Simulation summary

With r²SCAN+rVV10, we obtain for kesterite-type Cu2ZnSnS4 a lowest Grüneisen coefficient of Brillouin-zone-centre vibrations with frequencies exceeding 50 cm⁻¹ of -0.77, a Grüneisen parameter γ of the highest Γ-point mode of 1.40, a pressure derivative of the highest Raman-active phonon frequency of 6.05 cm⁻¹ per GPa, a pressure derivative of the highest zone-centre vibrational frequency of 6.05 cm⁻¹ per GPa, a highest zone-centre vibrational wavenumber excluding the longitudinal-optical (LO) shift of 350 1/cm and a bulk modulus under hydrostatic pressure of 81 GPa. Experimentally, it has a highest zone-centre phonon of 352 cm⁻¹ (single crystal, polarised Raman scattering).
Calculations on Tm2CO (C2/c, monoclinic) with r²SCAN yield a formation energy of -2.1 eV per atom.
Calculations on Ru2VGa (Fm-3m, cubic) with anisotropic Eliashberg theory in r²SCAN yield an anisotropic Eliashberg Tc (r2SCAN, with any spin-orbit correction) of 0.0 K.
Calculations on ScAlN2 (Pmc21) with HSE06 yield a phonon thermal conductivity along a at 300 K from the BTE with HSE06 force constants of 61.50 W/(m K), a lattice contribution to the thermal conductivity along b at 300 K (Boltzmann transport, HSE06 hybrid functional) of 40.25 W/(m K), a κL,c (300 K, BTE, HSE06) of 58.61 W/(m K), a phonon mean free path at 50% cumulative lattice thermal conductivity at 300 K (BTE, HSE06) of 79.5 nm, an average isotopically pure lattice thermal conductivity at 300 K (BTE, HSE06) of 53.51 W/(m K) and a relative weight of the four-phonon channel in the scattering of phonons that carry heat, from HSE06-based Boltzmann transport at 300 K of 3.1 %.
Calculations on La2ZnSnBi3 (P-4m2, tetragonal) with r²SCAN+rVV10 yield a formation energy of -0.7 eV per atom.
With r²SCAN+rVV10, we obtain for a (010) slab of Cu2SnTe3 (Imm2, orthorhombic) a vacuum work function of 4.5 eV.
Calculations on In5As3S3 (Cm, monoclinic) with r²SCAN yield a mass density of 4.81 g/cc, a formation energy with respect to competing phases of 29 meV atom⁻¹ and a cohesive energy of 3.21 eV per atom.
With r²SCAN, we obtain for KPtIn6 (P4/mmm) a bulk elastic modulus of 48 GPa.
With r²SCAN, we obtain for PrTb3 (P63/mmc, hexagonal) an atomic volume of 34 Å^3/atom.
Calculations on Ca2Sn2Bi (Cmmm, orthorhombic) (treated as non-magnetic) with r²SCAN+rVV10 yield a calculated electronic band gap of 0.0 eV.
Calculations on ZrFe6Ge4 (R-3m, rhombohedral) with r²SCAN yield a total magnetic moment per atom of 0.0 μ_B/atom.
With r²SCAN, we obtain for ZnTaO3 (P-31m, trigonal) an atomic volume of 16 Å^3/atom.
Calculations on Ga2VO4 (P4122) (temperature: 300, mass of: V, mass: 146.0) with Boltzmann equation in r²SCAN+U, with V's mass set to 146 (remark: without scattering by spins) yield a lattice thermal conductivity along the b axis at 300 K (BTE, r2SCAN+U) with the atomic mass of one element modified of 26.85 W/(m K) and a c-axis lattice thermal conductivity at 300 K from the Boltzmann transport equation in r2SCAN+U with the atomic mass of one element modified of 27.22 W/(m K).
Calculations on AsTe2 (C2, monoclinic) with rev-vdW-DF2 yield a mass density of 6.11 g/cc, a formation energy with respect to competing phases of 49 meV atom⁻¹ and a density of states at the Fermi energy of 0.30 per eV per atom.
Calculations on TiNbRe2 (Fm-3m, cubic) with the bands' velocities (r²SCAN, with PBEsol's spin-orbit correction) yield a plasma frequency (r2SCAN, with any SOC correction) of 6.18 eV.
Calculations on DyFe4Be (P6/mmm, hexagonal) with r²SCAN+DMFT at 600 K with a fixed double counting (remark: 4f levels left out) yield a visible light transmittance of a 10 nm metal film (DMFT) of 24 %, an Eg from paramagnetic DMFT optics of 0.0 eV, an optical spectral weight ratio SW_DMFT/SW_band (0.5 eV cutoff) of 83 %, an optical absorption coefficient α at λ = 5000 nm (DMFT) of 30.4 per μm, a reflectance at a wavelength of 5000 nm from dynamical mean-field theory of 85 % and a solar-weighted absorptance of a smooth, flat surface from dynamical mean-field theory of 34.5 %.
With r²SCAN+rVV10, we obtain for a (01-11) slab of Tl2Se (P-3m1, trigonal) (remark: perhaps lowered by a distortion) a surface energy of 0.2 J/m².
With r²SCAN, we obtain for Ba2AuIn5 (Amm2, orthorhombic) a mass density of 7.21 g/cc, a formation energy with respect to competing phases of 80 meV atom⁻¹, a cohesive energy of 2.99 eV per atom and a density of states at the Fermi energy of 0.38 per eV per atom.
With an independent-particle absorption spectrum (r²SCAN, shifted to HSE06's gap), we obtain for AgCuAl2Te4 (I-4, tetragonal) a calculated offset of the absorption edge above Eg of 0.13 eV, a birefringence Δn at 589 nm of 0.033 and a real part of the complex refractive index at 589 nm of 3.11.
With r²SCAN, we obtain for Sc5As4S (Immm) a variation of reflectance R with polarisation at 555 nm of 1 points.
Calculations on AgIn5S8 (F-43m) with r²SCAN+rVV10 yield a formation energy of -0.7 eV per atom.
Calculations on Zr2Fe3Al (P63/mmc, hexagonal) with r²SCAN yield a calculated electronic band gap of 0.0 eV.
Calculations on α-CdSO4 (Pmn21) with rev-vdW-DF2 yield an atomic volume of 12 Å^3/atom. When it is measured, the volume is 12.12 Å³/atom (diffraction).
Calculations on TbCuTe2 (P3m1, trigonal) with r²SCANh (remark: 4f moments left out) yield a total magnetic moment per atom of 0.0 μ_B/atom.